First-principles data

HSE06 run on Ca₃AlN₃ [P4/mmm] finished: formation enthalpy = -0.73 eV per atom
WC run on Hf2ZrCN2 [I4mm] finished: density of electronic states g(E) within roughly 0.2 eV on either side of the Fermi level = 0.246 states/eV per atom
PBEsol run on ordered InAs₀.₄Sb₀.₆ [Imm2], biaxial ε_∥ = -1.5%, (001) plane finished: strain energy = 2.938 meV/atom, average in-plane stress (tensile positive) = -0.999 GPa
PBEsol run on CdZn₃Se₂Te₂ [P3m1] finished: formation enthalpy = -0.46 eV per atom
HSE06 run on Cs₂CoCl₄F₂ [I4/mmm] (remark: doubtful: the cell isn't fully relaxed) finished: formation enthalpy = -1.60 eV per atom
PET-MAD-S 1.6 (machine-learned potential) run on Al₄NP₂As [Pm] finished: bulk modulus K = 93 GPa
PBEsol run on Co5Al4Ge [P4/mmm], +1% uniaxial strain along [001] finished: density of electronic states g(E) within roughly 0.2 eV on either side of the Fermi level = 0.499 states/eV per atom, spin polarisation in the vicinity of the Fermi level = 23.51 %, maximum site-projected spin moment = 0.557 μB, strain energy = 0.527 meV/atom, applied uniaxial stress (σ > 0 for tension) = 1.718 GPa
SevenNet-0 (machine-learned potential) run on SrSnO₃ [R3̄c] finished: cell volume per atom = 13.8 Å^3/atom; vs observed: SrSnO3 (Pnma): volume = 13.07 Å³/atom (diffraction)